compound & symmetry & case & theory & calculated band gap [eV] & lab value \\
\hline
Pd1 Rb2 S2 & No. 71 & - & WC & 1.01 & - \\
Cd2 Li2 P1 Sb1 & No. 160 & - & DFT-r2SCAN & 0.15 & - \\
AlGaTeSe2 & Cm & - & PBEsol+D3(BJ) & 0.20 & - \\
InTe & R3m & -3% biaxial strain in the (0001) plane & HSE06+D3(BJ) & 1.01 & unstrained InTe (I4/mcm): band gap = 0.22 eV (polycrystal, optical absorption) \\
wurtzite BeTe & - & - & DD-RSH-CAM & 3.10 & BeTe (zincblende, F-43m): band gap = 2.7 eV \\
Ag1 Cu2 Ni1 & No. 99 & - & HSE12s+SOC & 0.00 & - \\
BaAlAu2Zn & I-4m2 & on the lattice of BaMgAu2Zn & DFT-HSE06 & 0.00 & - \\
Ge1 O4 Ti1 & No. 88 & - & DD-r2SCANH+SOC & 4.59 & - \\
B1 NaF & - & - & MS2 & 6.79 & band gap = 11.6 eV (NaCl structure) \\
O2 Sr1 Zn1 & No. 63 & - & DFT-HSE06 & 3.77 & O2 Sr1 Zn1 (Pnma): band gap = 3.95 eV (nanostructure, optical absorption edge) \\
Ag1 Cs1 F6 Pt1 & No. 149 & - & DFT-r2SCAN & 2.75 & - \\
Al1 La3 Mg2 Y3 Zn3 & No. 44 & - & DFT-HSE06 & 0.00 & - \\
β-Ga2O3 & C2/m & -1.5% biaxial strain in the (001) plane & DFT-r2SCAN & 3.06 & unstrained Ga2O3 (monoclinic, C2/m): band gap = 4.9 eV \\
Al2 Ga2 N3 P1 & No. 35 & - & DFT-HSE06 & 0.90 & - \\
ordered Si$_{0.5}$Ge$_{0.1}$Sn$_{0.4}$ & No. 119 & at p = 4 GPa & DFT (LDA) & 0.25 & - \\
O2 Se1 Y2 & No. 139 & - & DD-PBE0 & 3.23 & - \\
Ag2SnH6 & Fm-3m & - & LDA+SOC & 0.00 & - \\
Ge1 S1 Se1 Sn1 & No. 31 & - & r2SCAN+rVV10 & 1.15 & - \\
Cl6 In1 Se1 Tl1 & No. 82 & -2.4% uniaxial deformation along [001], cell otherwise fixed & DFT-PBEsol & 1.85 & - \\
chalcopyrite CuBSe$_2$ & - & - & DFT-HSE06 & 2.42 & - \\
Ca2 Ru2 Zn1 & No. 12 & - & r2SCAN+rVV10 & 0.00 & - \\
I4 Rb1 S1 Ta1 & No. 5 & - & DD-r2SCANH & 2.71 & - \\
As2 Ge1 Te4 & No. 166 & - & HSEsol & 0.46 & - \\
Al4 Au1 Mg1 & No. 12 & - & DFT-HSE06 & 0.00 & - \\